Computed values

Formula; Symmetry; System; Theory; Result; expt.
Pb2SbTaO6; Pmm2; at 1.5 GPa; PBE; "lattice constant a 3.965 Å; lattice constant b 8.052 Å; lattice constant c 5.169 Å; density 8.182 g/cm³; mean distance to the nearest neighbour 2.066 Å; mean distance from the Sb site to its 5 nearest neighbours 2.218 Å"; -
NbC; P6_3/mmc; at 10 GPa; PBE; "lattice constant a 3.102 Å; lattice constant c 5.515 Å; density 7.582 g/cm³; mean distance to the nearest neighbour 2.260 Å; mean distance from the Nb site to its 6 nearest neighbours 2.260 Å"; NbC (NaCl type, Fm-3m) at ambient pressure: density = 7.76 g/cm³
Hf3ZrN4; C2/m; +1.5% uniaxial strain along [010]; r2SCAN; "lattice constant a 10.57 Å; lattice constant b 3.249 Å; lattice constant c 5.536 Å; density 12.10 g/cm³; mean distance to the nearest neighbour 2.249 Å; shortest distance from N to its first shell of neighbours 2.237 Å"; -
ZrNi2; Fd-3m; -; PBEsol; "lattice constant a 6.873 Å; density 8.534 g/cm³; mean distance to the nearest neighbour 2.570 Å; shortest distance from Zr to its first shell of neighbours 2.850 Å; longest distance from Zr to its first shell of neighbours 2.976 Å"; a = 6.915 Å (diffraction)
beta-GaAlO3; C2/m; -3% uniaxial strain along [010]; PBE; "lattice constant a 12.47 Å; lattice constant b 2.936 Å; lattice constant c 5.762 Å; density 4.676 g/cm³; mean distance to the nearest neighbour 1.811 Å; shortest distance from Ga to its first shell of neighbours 1.937 Å"; -
La2MnAlO6; P4/mmm; at 4 GPa; PBE; "lattice constant a 3.838 Å; lattice constant c 7.616 Å; density 6.744 g/cm³; mean distance to the nearest neighbour 2.059 Å; shortest distance from Al to its first shell of neighbours 1.864 Å; longest distance from Al to its first shell of neighbours 1.919 Å"; -
4H-ZnSe; P6_3mc; +1.2% biaxial strain in the (0001) plane; PBEsol; "lattice constant a 4.031 Å; lattice constant c 12.95 Å; density 5.260 g/cm³; mean distance to the nearest neighbour 2.447 Å; shortest distance from Se to its first shell of neighbours 2.443 Å; longest distance from Se to its first shell of neighbours 2.459 Å"; unstrained ZnSe (F-43m): density = 5.27 g/cm³ (Irtran 4)
La2YAl3O9; Cmmm; +2% biaxial strain in the (001) plane; PBE; "lattice constant a 5.454 Å; lattice constant b 16.35 Å; lattice constant c 3.725 Å; density 5.916 g/cm³; mean distance to the nearest neighbour 2.051 Å; shortest distance from Al to its first shell of neighbours 1.863 Å"; -